Crystal  Space group  measured  Theory  Remark  Bulk modulus [GPa]
ZrCoZn  Cmcm  -  HSE06 hybrid DFT  -  149
Ca2Pd3Ga  R-3m  -  DFT (PBEsol)  -  99
KRhSe2  R-3m  -  PET-OMAD-S (machine-learned potential)  -  55
Cu2ZnSiS2Se2  Fmm2  -  DFT (PBEsol)  -  82
Pt2NiIn  P4/mmm  -  PET-OMat-S (machine-learned potential)  -  177
ordered Cd0.5Hg0.25Zn0.25Te  Pmm2  -  DFT (PBEsol)  -  43
ordered In0.8Al0.2As  Imm2  -  PET-MAD-S 1.6 (machine-learned potential)  -  58
PtSnSe  Pca2_1  -  DFT (PBEsol)  -  123
LaScInN3  P2/m  -  DFT (PBEsol)  -  155
SrMgSe2  R3m  -  PET-MAD-S 1.6 (machine-learned potential)  -  52
RuCuP  F-43m  -  DFT (PBEsol)  -  214
InGa5BSb7  R3m  -  DFT (PBEsol)  -  53
V6PdSb  Pm-3  -  DFT (PBEsol)  -  196
ordered BiSeI0.25Cl0.75  Cm  -  PET-MAD-S 1.6+D3(BJ) (machine-learned potential)  -  21
PtRh2  I4/mmm  Rh0.66Pt0.33 (fcc solid solution, Fm-3m): bulk modulus = 259 GPa (300 K, synchrotron XRD in diamond anvil cell)  DFT (PBEsol)  -  293
AlInGa4P4Sb2  P1  -  DFT (PBEsol)  doubtful: it relaxed to a cell whose proportions differ from the given one's by over 8%  69
Al3RhGa2  Immm  -  MACE-MPA-0 (machine-learned potential)  -  88
HfMoB4  P6/mmm  -  PET-OMAD-S (machine-learned potential)  -  258
HfTaNbC3  P4mm  -  DFT (PBEsol)  -  302
Hf4W  I4/m  -  PET-OMat-S (machine-learned potential)  -  98
CaLaPdCu  F-43m  -  DFT (PBEsol)  -  64
Ge4Sn2S4TeSe  Cm  -  r2SCAN meta-GGA  doubtful: it relaxed to a cell whose proportions differ from the given one's by over 8%  27
ordered NaAl0.5Ga0.5Se2  I-42m  -  DFT (PBEsol)  -  32
GaNbO4  P2/c  -  DFT (PBEsol)  -  204
ordered BaYAgSe0.5S2.5  Cm  -  DFT (PBEsol)  -  61
Pb3MgSnTe5  R3m  -  PET-OMAD-S (machine-learned potential)  -  41
FrK3I4  Cmmm  -  DFT (PBEsol)  -  11
ZnHgSSe  Cc  -  DFT (PBEsol)  -  63
CrPd2Zn  Fmmm  -  r2SCAN meta-GGA  -  148
Sc2SbSe  P4/mmm  -  DFT (PBEsol)  -  79
LaBiAl2O6  Imm2  -  DFT (PBEsol)  -  183
InSnO3  P-31m  -  HSE06+D3(BJ)  -  101